crystal, space group, case, lab value, theory, result
Be4PtRh2, No. 139, -, -, "r2SCAN+rVV10, from the Fermi surface", directionally averaged Drude plasma energy 6.18 eV
K7RbSnZn, No. 156, -, -, DFT (PBEsol), electrical resistivity at 300 K 11.9 μΩ-cm
AgBaSn, No. 194, -, -, r2SCAN+rVV10, V/N 32.3 Å^3/atom
Cl6Cs2Hf, No. 164, temperature: 300, -, "Boltzmann equation in PET-MAD, on a structure that the potential relaxed and DFT didn't", "relative weight of the Wigner coherence term in κ_lat at room temperature (BTE with an ML interatomic potential) 21 %; fraction of the scattering of heat-carrying phonons arising from four-phonon (4ph) processes at room temperature in a Boltzmann transport calculation with a machine learning interatomic potential (MLIP) 22 %; MFP below which phonons contribute 50% of κ_lat at room temperature (ML potential, BTE) 5.2 nm"
B2Ba3O12Ti3, No. 189, -, -, "r2SCAN with independent particles and HSE06's gap, at 589 nm", double refraction at 589 nm (if that is longer than the direct-gap wavelength) 0.156; refractive index n at 589 nm (below the direct band gap) 2.11
Os3ScTi2, No. 123, -, -, r2SCAN meta-GGA, "phonon-limited resistivity at room temperature along the most conductive direction (r2SCAN) 4.89 μΩ-cm; ρ_max/ρ_min over crystal directions in r2SCAN 1.33; Ziman resistivity ρe-ph at T = 77 K (r²SCAN) 0.68 μΩ-cm; temperature coefficient of resistivity (TCR) due to electron-phonon scattering at room temperature, calculated with r2SCAN 0.38 % per K; Drude relaxation time at room temperature 29.4 fs; ħω_p (r²SCAN) 5.59 eV"
SiZr, No. 225, -, SiZr (Cmcm): volume 17.49 Å³/atom (diffraction), r2SCAN meta-GGA, V/N 19.7 Å^3/atom
Sn2SiO4, Cmcm, -, -, HSE06 hybrid DFT, calculated smallest valence-to-conduction band separation at the same k-point 1.88 eV
Co3Li3O8Zn2, No. 166, -, -, r2SCAN+rVV10, V/N 8.5 Å^3/atom
Lu2Se4Sn, No. 227, -, -, HSE06 hybrid DFT, calculated smallest valence-to-conduction band separation at the same k-point 1.77 eV
BaCaSb, No. 139, -, -, r2SCAN+rVV10, V/N 37.2 Å^3/atom
Zr5Bi3P, P63/mcm, -, -, r2SCAN meta-GGA, formation energy -0.72 eV per atom